First-principles data

| crystal | symmetry | case | theory | atomic volume [Å3/atom] | observed |
|---|---|---|---|---|---|
| Al2PSb | R3m, #160 | -2.4% equibiaxial strain in (11-20) | DFT (LDA) | 23.5 | - |
| K2SbNbO6 | Fm-3m, #225 | - | DFT-PBE | 13.0 | - |
| Ti3C2Ge MAX phase | - | +2.4% equibiaxial strain in (0001) | PET-OMAD-S (machine-learned potential) | 12.4 | - |
| Zr2Ag | Fmmm | - | PET-OMAD-S (machine-learned potential) | 20.5 | Zr2Ag (I4/mmm): volume 21.08 Å³/atom (diffraction) |
| SrHfCu10 | P6/mmm, #191 | +1.5% equibiaxial strain in (10-10) | DFT (LDA) | 13.7 | - |
| Ba2HfZrO6 | P4/mmm, #123 | - | DFT-PBEsol | 14.4 | - |
| Hf3Ta3Al6C10 | P3m1 | at 10 GPa | PET-OMat-S (machine-learned potential) | 11.1 | - |
| pyrite-type HAlO2 | - | [001] axis strained uniaxially by +2.4% | SCAN | 6.8 | unstrained HAlO2 (Pnma): volume 7.38 Å³/atom (diffraction) |
| Pt2GeSi | P4/mmm, #123 | at a pressure of 4 GPa | DFT-PBE | 15.4 | - |
| Ta6HfC7 | Immm, #71 | - | DFT-r2SCAN | 11.3 | - |
| Ag3Cu3Sn2 | Pm | +2% biaxial strain in the (001) plane | DFT-PBE | 17.2 | - |
| InBAsP | Pmn21, #31 | -1.6% equibiaxial strain in (001) | DFT-PBEsol | 18.3 | - |
| Zn2SeTe | P3m1, #156 | - | PBE+U | 26.2 | - |
| Cu2TlS2 | I4/mmm, #139 | - | MACE-MPA-0 (machine-learned potential) | 20.0 | volume 19.09 Å³/atom (diffraction) |
| Na2CaNI | P4/mmm, #123 | - | PET-MAD-S 1.6 (machine-learned potential) | 22.6 | - |
| MgNiZn | Imma, #74 | - | DFT-PBEsol | 14.0 | - |
| fcc platinum | - | +1.2% equibiaxial strain in (111) | PET-OMAD-S (machine-learned potential) | 15.1 | unstrained Pt (Fm-3m): volume 15.08 Å³/atom (diffraction) |
| CrVS4 | P2/m, #10 | +2% equibiaxial strain in (001) | PBE+D3(BJ) | 16.4 | - |
| CuSnAl | Fmmm, #69 | - | DFT-PBE | 18.2 | - |
| Sn3Ge4Si3 | R3m, #160 | - | PET-OMat-S (machine-learned potential) | 26.4 | - |
| TiSn3O8 | Pmmm, #47 | - | DFT-PBEsol | 10.5 | - |
| CoPdNiSi6 | Imm2 | +1.6% uniaxial strain along [010] | DFT-r2SCAN | 13.7 | - |
| SnAl2HfO6 | P4/mmm, #123 | - | MACE-MPA-0+D3(BJ) (machine-learned potential) | 10.2 | - |
| Ti2CO2 | I4/mmm, #139 | at a pressure of 6 GPa | r2SCAN+D3(BJ) | 11.5 | - |
| Hf5Zr2N7 | C2/m, #12 | - | DFT-PBE | 11.8 | - |
| HgZn2O3 | P3m1, #156 | - | MACE-MPA-0 (machine-learned potential) | 14.2 | - |
| MgCd2Ca2HgO6 | Cm, #8 | - | DFT-PBEsol | 15.1 | - |
| B20 iron monosilicide | - | - | r2SCAN+rVV10 | 10.6 | - |
| cubic perovskite PbMoO3 | Pm-3m, #221 | - | r2SCAN+rVV10 | 12.7 | - |
| tetragonal LiYO2 | I41/amd | - | DFT-PBEsol | 12.5 | LiYO2 (P21/c): volume 12.87 Å³/atom (diffraction) |
| hexagonal-diamond germanium | P63/mmc, #194 | +2.4% equibiaxial strain in (0001) | GFN1-xTB (tight binding) | 25.2 | unstrained Ge (Fd-3m): volume 22.63 Å³/atom (298 K, diffraction) |
| CdAl4O7 | C2/c, #15 | [100] axis strained uniaxially by -1.2% | DFT-PBEsol | 12.2 | - |